Computed values

WMoSe₄ in #164
functional: DFT (LDA)
theoretical band-gap energy: 0.76 eV
observed: Mo0.5W0.5Se2 (monolayer, P63/mmc): optical gap = 1.65 eV (monolayer, 12 K, photoluminescence)

Ga₅P₄As in #160
functional: GFN1-xTB (tight binding)
remark: without LO-TO splitting
highest optical phonon frequency at Γ: 340 cm-1

HfV2O6 in C2
functional: DFT-PBEsol
average volume per atom: 20.2 Å³/atom

ReSSe in #164
functional: r2SCAN+D3(BJ)
electronic DOS in a window of about ±0.2 eV centered on the Fermi energy: 0.738 states/eV per atom

Pb₃HfNb₂O₉ in #65, under biaxial strain of -2.4% in the (001) plane
functional: DFT-PBE
remark: doubtful
ΔE vs. the undeformed cell: 18.16 meV atom⁻¹

Ga₂AlAs₃ in #44
functional: PBE0@PBE
theoretical band-gap energy: 2.33 eV

Pt₇NiGe₂Si₆ in #6
functional: DFT (LDA)
ΔEf: -0.65 eV per atom

Cr₃Fe₃Ga₂C₂ in #115
functional: MACE-MPA-0 (machine-learned potential)
ΔEf: -0.06 eV per atom

CdZnCrO₄ in #95
functional: DFT (r2SCAN)
maximum site-projected spin moment: 2.230 Bohr magnetons

Mg₃CdZn₂O₆ in #8, under uniaxial strain of +3% in the [010] direction
functional: DFT (LDA)
remark: doubtful
mh* (harmonic average over directions): 0.862 m_0

Mg₂TiGeO₆ in #146
functional: vdW-DF-cx
remark: doubtful: it includes the strain energy of another functional's geometry
ΔEf: -2.70 eV per atom

Zr₂Ag in #139
functional: DFT (r2SCAN)
average volume per atom: 21.3 Å³/atom
observed: volume = 21.08 Å³/atom (diffraction)

NaPbZrNbO₆ in #216
functional: DFT (LDA)
ΔEf: -2.78 eV per atom

NdOCl in P4/nmm, +0.5% uniaxial strain along [100]
functional: DFT-PBEsol
lattice parameter c: 6.684 Å
density: 6.183 g/cm^3
average nearest-neighbour interatomic distance: 2.549 Å
shortest Cl–neighbor distance in the first coordination shell: 3.056 Å
maximum first-shell Cl–neighbour separation r_max: 3.977 Å
mean strain normal to the load axis: -0.155 %
observed: unstrained NdOCl (P4/nmm): a = 4.025, c = 6.784 Å

SiSn in #160
functional: DFT-PBEsol
remark: without LO-TO splitting
highest optical phonon frequency at Γ: 442 cm-1

SrTiNi₂Zn in #38, under biaxial strain of -2% in the (001) plane
functional: DFT-PBEsol
electronic DOS in a window of about ±0.2 eV centered on the Fermi energy: 0.773 states/eV per atom
ΔE vs. the undeformed cell: 2.929 meV atom⁻¹
average in-plane stress (tensile positive): -1.268 GPa